{"formula": "TaNbMoPd", "sg": "F-43m", "xc": "mBEEF", "volume [Å³ per atom]": 16.2}
{"formula": "Bi2 S1 Sb1", "sg": "R-3m, no. 166", "xc": "MS-B86bl", "volume [Å³ per atom]": 28.4}
{"formula": "B1 N2 Na2 Rb1", "sg": "I4/mmm, no. 139", "xc": "PET-MAD-S 1.6 (machine-learned potential)", "volume [Å³ per atom]": 15.6}
{"formula": "Ba2As (barium arsenide)", "sg": "I4/mmm, no. 139", "case": "ε_biax = +3% in the (100) plane", "xc": "DFT-r2SCAN", "volume [Å³ per atom]": 39.7, "experimental value": "unstrained Ba2As (I4/mmm): volume 38.07 Å³/atom (diffraction)"}
{"formula": "ordered LaHf0.75Zr0.25Ge", "sg": "C2/m, no. 12", "xc": "DFT-PBEsol", "volume [Å³ per atom]": 24.2}
{"formula": "Cs2PbClI5", "sg": "I4mm", "xc": "DFT-HSE06", "volume [Å³ per atom]": 46.7}
{"formula": "Ge", "sg": "P42/mnm", "xc": "GFN1-xTB (tight binding)", "volume [Å³ per atom]": 27.2, "experimental value": "Ge (Fd-3m): volume 22.64 Å³/atom (298 K, diffraction)"}
{"formula": "anatase-type SnO2", "sg": "I41/amd, no. 141", "xc": "DFT-HSE06", "volume [Å³ per atom]": 13.5, "experimental value": "SnO2 (P42/mnm): volume 11.91 Å³/atom (diffraction)"}
{"formula": "Na2 S3 Se1 Sn1 Zr1", "sg": "Pm, no. 6", "xc": "DFT-HSE06", "volume [Å³ per atom]": 22.9}
{"formula": "GaB3N4", "sg": "P-43m", "xc": "DFT-HSE06", "volume [Å³ per atom]": 7.1}
{"formula": "GeSi5C2", "sg": "Amm2", "xc": "DFT (LDA)", "volume [Å³ per atom]": 14.8}
{"formula": "Li3NbO4 (lithium niobium oxide)", "sg": "I4/mmm, no. 139", "case": "at 6 GPa", "xc": "DFT-PBEsol", "volume [Å³ per atom]": 8.4, "experimental value": "Li3NbO4 (C2/m) at ambient pressure: volume 9.48 Å³/atom (300 K, diffraction)"}
{"formula": "ordered Cd0.8Zn0.2Te", "sg": "Imm2, no. 44", "xc": "DFT-PBEsol", "volume [Å³ per atom]": 32.8}
{"formula": "ordered Mg0.5Cd0.5S0.5Se0.5", "sg": "P3m1, no. 156", "case": "at 8 GPa", "xc": "TPSSh", "volume [Å³ per atom]": 23.1}
{"formula": "A15 Zr3Sn", "sg": "Pm-3n", "xc": "PET-OMAD-S (machine-learned potential)", "volume [Å³ per atom]": 21.5, "experimental value": "volume 22.31 Å³/atom (diffraction)"}
{"formula": "CsAuC2 (cesium gold carbide)", "sg": "P42/mmc, no. 131", "xc": "PET-MAD-S 1.6 (machine-learned potential)", "volume [Å³ per atom]": 29.8}
{"formula": "RbFeS2 (rubidium iron sulfide)", "sg": "C2/c, no. 15", "xc": "MACE-MPA-0 (machine-learned potential)", "volume [Å³ per atom]": 25.0}
{"formula": "NbCo2Cu", "sg": "Immm", "xc": "PET-OMat-S (machine-learned potential)", "volume [Å³ per atom]": 12.6}
{"formula": "ordered AlAs0.2Sb0.8", "sg": "R3m, no. 160", "xc": "DFT-r2SCAN", "volume [Å³ per atom]": 28.2}
{"formula": "Ir-Al compound IrAl2", "sg": "Fm-3m, no. 225", "xc": "SevenNet-0 (machine-learned potential)", "volume [Å³ per atom]": 17.4}
{"formula": "Ba3Lu4O9 (barium lutetium oxide)", "sg": "R-3, no. 148", "xc": "r2SCAN+rVV10", "volume [Å³ per atom]": 16.0, "experimental value": "Ba3Lu4O9 (R3): volume 16.24 Å³/atom (diffraction)"}
{"formula": "ordered PtSi1.5Ge0.5", "sg": "Pm, no. 6", "xc": "DFT-PBEsol", "volume [Å³ per atom]": 16.2}
{"formula": "As1 Ca1 Mg1 N3", "sg": "P21, no. 4", "xc": "PET-OMat-S (machine-learned potential)", "volume [Å³ per atom]": 13.8}
{"formula": "Ga3AlP3Sb", "sg": "Amm2", "xc": "WC", "volume [Å³ per atom]": 22.4}